Simulation summary

* zircon erbium vanadate: SCAN bulk modulus B0 155 GPa [lab value: bulk modulus = 136 GPa (from Brillouin-scattering elastic constants)]